First-principles data

In the lab, Cd1 Ge2 O1 S6 Sr2 (P-421m) shows a band gap of 3.62 eV (optical). Cd1 Ge2 O1 S6 Sr2 (P-421m) was studied in r²SCAN+D4, where its computed bandgap energy equals 2.9 eV.

Within r²SCAN+rVV10, Ba2 Ga1 Te5 Y1 (Cmc21) is found to have a binding energy per atom relative to free atoms of 4.26 eV atom⁻¹.

In the lab, PbFe12O19 (P63/mmc) shows a = 5.889, c = 23.11 Å (magnetoplumbite). PbFe12O19 (P63/mmc) was studied in revPBE, where its lattice parameter along the a axis equals 5.920 Å and its unit-cell parameter c equals 23.379 Å.

In experiments on CdSb (Pbca), a = 6.47 Å (300 K, on the paper's own axes). CdSb (cadmium antimonide) (Pbca) was studied in HSEsol, where its lattice parameter along the a axis equals 6.415 Å, its b lattice parameter equals 8.233 Å and its unit-cell parameter c equals 8.551 Å.

Within r²SCANh, tetragonal ADA (ammonium dihydrogen arsenate) is found to have an electronic contribution to the dielectric constant of 2.40.

In experiments on Ce1 Co1 In5 (P4/mmm), a = 4.613, c = 7.551 Å (time-of-flight neutron powder diffraction). Ce1 Co1 In5 (P4/mmm) was studied in optB86b-vdW, where its lattice parameter along the a axis equals 4.594 Å and its unit-cell parameter c equals 7.492 Å.

Experiment gives In1 Mn1 Ni2 (Fm-3m) a = 6.069 Å (cubic L2_1 austenite, powder, 300 K, XRD). Within HSE06 hybrid DFT, In1 Mn1 Ni2 (Fm-3m) is found to have a lattice parameter along the a axis of 6.116 Å.

H62 Mg48 O147 Si34 (Pm) was studied in PBE0, where its computed minimum direct energy gap equals 7.05 eV.

Measurements on Ta (Im-3m) find a volume of 18.06 Å³/atom (diffraction). Within vdW-DF2, alpha-tantalum is found to have an average volume per atom of 19 Å^3/atom.

defect chalcopyrite HgIn2Te4 was studied in r2SCAN meta-GGA, where its enthalpy of formation equals -0.4 eV atom⁻¹.

Re2P (Pnma) was studied in rVV10, where its C33 equals 469 GPa, its C44 equals 196 GPa and its C66 equals 167 GPa.

In the lab, AlBr3 (P21/c) shows a cohesive energy of 2.95 eV per atom (heats of formation). AlBr3 (aluminum bromide) (P21/c) (on the r2SCAN+rVV10 structure) was studied in RPA, where its binding energy per atom relative to free atoms equals 3.00 eV atom⁻¹.

Within PBE0, BaCuSF (barium copper sulfur fluoride) (P4/nmm) is found to have an enthalpy of formation of -2.3 eV atom⁻¹.

orthorhombic cesium lead bromide (Pnma) (on the r2SCAN+rVV10 structure) was studied in r²SCAN+rVV10 with independent particles and HSE06's gap, at 589 nm, where its refractive index equals 2.18 and its double refraction equals 0.0653.

When BP (F-43m) is measured, the electronic permittivity is 8.2 (zinc-blende). Within HSE06+D3, zincblende boron phosphide is found to have an electronic contribution to the dielectric constant of 8.34.

Experiment gives CaF2 (Fm-3m) a volume of 13.50 Å³/atom (100 K, diffraction). CaF2 (calcium fluoride) (Fm-3m) was studied in LAK, where its average volume per atom equals 13 Å^3/atom.

Measurements on GdFe2 (Fd-3m) find a formation enthalpy of -34.79 kJ/mol, or -0.1202 eV/atom (298 K, solution calorimetry in molten Al). C15 GdFe2 (Fd-3m) was studied in PET-OMATPES (a learned potential that was trained on r²SCAN), at its own relaxed structure and not DFT's, where its enthalpy of formation equals 0.1 eV atom⁻¹.

Within r²SCANh, Mn2 Mo3 O8 (P63mc) is found to have an enthalpy of formation of -2.1 eV atom⁻¹.

cubic potassium tantalate was studied in r²SCAN0 (remark: the highest of several), where its zone-centre longitudinal optic mode frequency equals 827 1/cm.

Experimentally, FeCl2 (R-3m) has a refractive index of 1.567 (at 589 nm, 298 K). Within HSEsol, CdCl2-type ferrous chloride (remark: of the electrons alone, at long wavelengths) is found to have a refractive index of 1.79 and a double refraction of 0.248.

Experiment gives Cd1 Er2 S4 (Fd-3m) a band gap of 1.8 eV (spinel). Cd1 Er2 S4 (Fd-3m) (on the r2SCAN structure) was studied in HSE06 hybrid DFT (remark: 4f levels left out), where its computed bandgap energy equals 2.1 eV.

When KBO2 (R-3c) is measured, a = 12.76, c = 7.34 Å (X-ray diffraction). Within revPBE+D3, KBO2 (potassium metaborate) (R-3c) is found to have a lattice parameter along the a axis of 12.914 Å and a unit-cell parameter c of 7.242 Å.

Experiment gives KN3 (I4/mcm) an electronic permittivity of 2.3. tetragonal potassium azide was studied in B3LYP, where its electronic contribution to the dielectric constant equals 2.36.

Experimentally, CdGeAs2 (I-42d) has a formation enthalpy of -64.8 kJ/mol. chalcopyrite cadmium germanium arsenide was studied in revPBE, where its enthalpy of formation equals -0.1 eV atom⁻¹.